Simulation summary

According to DFT (r2SCAN), wurtzite BeO (P63mc) has a unit-cell edge length a of 2.694 Å and a unit-cell edge length c of 4.376 Å. Measurements on BeO (P63mc) find a = 2.698 Å.